PBEsol gives the neutral H interstitial (H<sub>i</sub>) in Sr<sub>2</sub>PtPd<sub>3</sub> intermetallic (No. 166) (24-atom cell, chemical potentials of the pure elements) an E<sub>f</sub> of -0.10 eV.

r2SCAN predicts that Li-site Al (Al<sub>Li</sub>) in lithium nickel phosphide LiNi<sub>2</sub>P<sub>2</sub> (No. 139) (1-in-5 replacement) has a lattice constant a of 3.782 Å, a lattice constant c of 8.953 Å, a mean dopant-site bond length (CN = 16) of 2.888 Å and a volume change per atom of 0.446 %.

optPBE-vdW predicts that Sn-site Si (Si<sub>Sn</sub>) in rock salt SnTe (1-in-16 replacement) (remark: doubtful: the cells may differ in a second way, such as a distortion that only some of them made, so their differences needn't come from the stated change) has a computed largest energy gap near the Fermi level of 0.303 eV and a computed HOMO-LUMO gap of 0.303 eV. Experimentally, undoped SnTe (Fm-3m) has a band gap of 0.18 eV.

BLYP gives the (110) surface plane of La<sub>2</sub>IrPd intermetallic (No. 123) (film thickness 10.1 Å) (remark: doubtful: it includes the strain energy of another functional's geometry) a specific surface energy of 0.65 J/m^2.

HSE06 gives the (10-10) surface plane of Hf<sub>2</sub>Zr<sub>7</sub> intermetallic (No. 189) (film thickness 7.5 Å) (remark: doubtful: it includes the strain energy of another functional's geometry) a specific surface energy of 1.92 J/m^2.

r2SCAN gives the (001) surface plane of RbIF (No. 139) (film thickness 10.3 Å) (remark: doubtful) a smallest interatomic separation of 2.699 Å.

N12 gives O-site N (N<sub>O</sub>) (site 2 of 4) in magnesium zirconium tantalum oxide MgZrTa<sub>2</sub>O<sub>8</sub> (No. 3) (1-in-16 replacement) a total spin magnetic moment of the cell of 0.999 μB and a largest local magnetic moment (spin contribution) of 0.572 μB.

optB88-vdW predicts that Ga-site In (In<sub>Ga</sub>) in hafnium gallium carbide Hf<sub>2</sub>GaC (No. 194) (1-in-8 replacement) (remark: doubtful: it includes the strain energy of another functional's geometry) has an energy of substitution of 0.46 eV.

SCAN+rVV10 gives the (10-10) surface plane of DyAgSn intermetallic (No. 186) (film thickness 4.1 Å) a work function φ of 4.10 eV.

optB88-vdW predicts that Sn-site Bi (Bi<sub>Sn</sub>) (site 1 of 3) in tin antimonide Sn<sub>3</sub>Sb<sub>4</sub> (No. 12) (1-in-18 replacement) (remark: doubtful: it includes the strain energy of another functional's geometry) has an energy of substitution of 0.23 eV.

HSE06 predicts that a neutral Au-site vacancy (V<sub>Au</sub>) in Ba<sub>2</sub>Au intermetallic (No. 140) (24-atom supercell) has an electronic DOS in a window of about ±0.4 eV centered on the Fermi energy of 0.851 states/eV per atom.

optB86b-vdW gives P-site Te (Te<sub>P</sub>) (next to 4 Ga) in ordered In<sub>0.25</sub>Ga<sub>0.75</sub>P (No. 38) (1-in-16 replacement) (remark: doubtful: it includes the strain energy of another functional's geometry) an energy of substitution of 1.04 eV.

r²SCAN+D3(BJ) gives a neutral Te-on-W antisite defect (Te<sub>W</sub>) (next to 5 S and 1 Te) in ordered WS<sub>1.5</sub>Te<sub>0.5</sub> (No. 10) (24-atom supercell) a mean radial displacement of the defect's first coordination shell (positive outward) of 0.208 Å and a max. displacement of host atoms of 0.435 Å.

r2SCAN gives a neutral Rh-site vacancy (V<sub>Rh</sub>) in YbRhIn<sub>5</sub> intermetallic (No. 123) (28-atom supercell) (remark: doubtful: the average over energy may be far from the value at the Fermi level itself, and can even change the other way) an electronic DOS in a window of about ±0.4 eV centered on the Fermi energy of 1.317 states/eV per atom.

SCAN predicts that a neutral Mg vacancy (site 3 of 3) in Mg5In (Cmmm) (36-atom cell) has an electronic DOS in a window of about ±0.4 eV centered on the Fermi energy of 0.433 states/eV per atom.

PBEsol gives S-site Br (Br<sub>S</sub>) in Y<sub>4</sub>SeS<sub>2</sub> (No. 166) (1-in-8 replacement) an energy of substitution of 2.18 eV.

vdW-DF2 gives Fe substituting for Ir in Ca3Ir2Ge4 (C2/m) (1 in 8) an electronic DOS in a window of about ±0.4 eV centered on the Fermi energy of 0.468 states/eV per atom.

N12 predicts that a (010) film of YbF3 (about 10 Å thick) (remark: 4f levels left out) has an EA of 2.11 eV.

r2SCAN predicts that a neutral Sr vacancy in Sr3Ca3As4P2 (P-62m) (36-atom cell) has a mean radial displacement of the defect's first coordination shell (positive outward) of 0.030 Å and a max. displacement of host atoms of 0.107 Å.

LDA predicts that TaWSe3Te (Imm2) has an electronic DOS in a window of about ±0.4 eV centered on the Fermi energy of 0.440 states/eV per atom.

PBEsol+SOC gives BiNbO4 (P-1) a computed largest energy gap near the Fermi level of 2.432 eV and a computed HOMO-LUMO gap of 2.432 eV. In experiments on it, the optical gap is 3.36 eV (at an unstated temperature, by diffuse reflectance, on a polycrystal).

HSE06 predicts that Zr3Ti2N5 (Immm) has an electronic DOS in a window of about ±0.2 eV centered on the Fermi energy of 0.298 states/eV per atom.

HSE06 predicts that the (311) surface plane of platinum germanide PtGe<sub>2</sub> (No. 225) (film thickness 9.0 Å) (remark: doubtful: it includes the strain energy of another functional's geometry) has a specific surface energy of 0.93 J/m^2.

PBEsol gives a neutral Zn-site vacancy (V<sub>Zn</sub>) (site 2 of 3) in scandium zinc oxide Sc<sub>2</sub>Zn<sub>3</sub>O<sub>6</sub> (No. 160) (44-atom supercell) a total spin magnetic moment of the cell of 2 μB and a largest local magnetic moment (spin contribution) of 0.403 μB.